1. monoclinic europium orthophosphate: r2SCAN meta-GGA magnetic moment 1.00 Bohr magnetons per atom
2. Na2SrGeS4 (R3c): BEEF-vdW E_f -1.25 eV per atom
3. corrosive sublimate (Pnma): vdW-DF-cx cell length a 12.647 Å, cell length b 5.983 Å, unit cell dimension c 4.283 Å; vs experiment: a = 12.776, b = 5.986, c = 4.333 Å (on the paper's own axes)
4. Gd-211 (Gd-211): r2SCAN+U Gd spin moment 6.87 Bohr magnetons, Cu spin moment 0.65 Bohr magnetons